Calculated properties

Sc2GeSe [R-3m] was studied in r2SCAN+rVV10, where its ρ equals 4.85 g/cc, its energy above the convex hull of competing phases equals 6 meV per atom, its cohesion energy equals 5.24 eV per atom and its density of states at the Fermi level equals 0.15 per eV per atom.
Ti₃Mo₃B₄ [Amm2] was studied in r²SCAN, where its ρ equals 6.98 g/cc, its energy above the convex hull of competing phases equals 17 meV per atom, its cohesion energy equals 6.28 eV per atom and its density of states at the Fermi level equals 0.35 per eV per atom.
KAlTe2 [I4/mcm] was studied in r²SCAN, where its ρ equals 4.07 g/cc, its energy above the convex hull of competing phases equals -68 meV per atom and its cohesion energy equals 3.21 eV per atom.
Within r²SCAN, A-type lanthanum(III) oxide is found to have a ρ of 6.58 g/cc and a cohesion energy of 6.96 eV per atom. In the lab, it shows a density of 6.51 g/cm³ (hexagonal, X-ray) and a cohesive energy of 7.03 eV per atom (with the zero-point motion left in, extrapolated to 0 K, from enthalpies of formation and atomisation).
InGa7O12 [P-1] was studied in r²SCAN, where its ρ equals 6.04 g/cc, its energy above the convex hull of competing phases equals 7 meV per atom and its cohesion energy equals 4.87 eV per atom.
Within r2SCAN+U, Gd2MoO6 [C2/c] is found to have a ρ of 7.07 g/cc and an energy above the convex hull of competing phases of -51 meV per atom.
Ta2CoB2 [Immm] was studied in r²SCAN, where its ρ equals 13.43 g/cc, its cohesion energy equals 7.30 eV per atom and its density of states at the Fermi level equals 0.38 per eV per atom.
Within r²SCAN, Fe₆GaSi [P4/mmm] is found to have a ρ of 7.65 g/cc, an energy above the convex hull of competing phases of 35 meV per atom, a cohesion energy of 4.57 eV per atom and a density of states at the Fermi level of 0.59 per eV per atom.
Within r2SCAN+rVV10, Cu₃TaTe₂Se₂ [Cmm2] is found to have a ρ of 6.80 g/cc, an energy above the convex hull of competing phases of 2 meV per atom and a cohesion energy of 4.30 eV per atom.
cubic strontium tin oxide [Pm3̄m] was studied in r²SCAN, where its ρ equals 6.31 g/cc, its energy above the convex hull of competing phases equals 35 meV per atom and its cohesion energy equals 5.16 eV per atom. Experiment gives SrSnO3 (orthorhombic, Pnma) a density of 6.56 g/cm³ (powder, X-ray density).
Within r²SCAN, NbMo [Pm3̄m] is found to have a ρ of 9.40 g/cc, an energy above the convex hull of competing phases of -2 meV per atom, a cohesion energy of 6.16 eV per atom and a density of states at the Fermi level of 0.55 per eV per atom.
Within r²SCAN, Y3NiAlTe7 [P63] is found to have a ρ of 5.87 g/cc, an energy above the convex hull of competing phases of 92 meV per atom and a cohesion energy of 4.17 eV per atom.
Within r2SCAN+rVV10, Cs₂Na₄Co₂O₅ [P4₂/mnm] is found to have a ρ of 4.33 g/cc, an energy above the convex hull of competing phases of -6 meV per atom and a cohesion energy of 3.74 eV per atom.
Within r2SCAN+U+rVV10, FeWO4Cl [P4/nmm] is found to have a ρ of 4.92 g/cc and an energy above the convex hull of competing phases of 53 meV per atom.
Ba₃NiO₄ [R3̄] was studied in r2SCAN+U, where its ρ equals 5.99 g/cc and its energy above the convex hull of competing phases equals 30 meV per atom.
Within r²SCAN, Ti₄Ni₄Ge₇ [I4/mmm] is found to have a ρ of 7.41 g/cc, an energy above the convex hull of competing phases of 83 meV per atom, a cohesion energy of 4.82 eV per atom and a density of states at the Fermi level of 0.54 per eV per atom.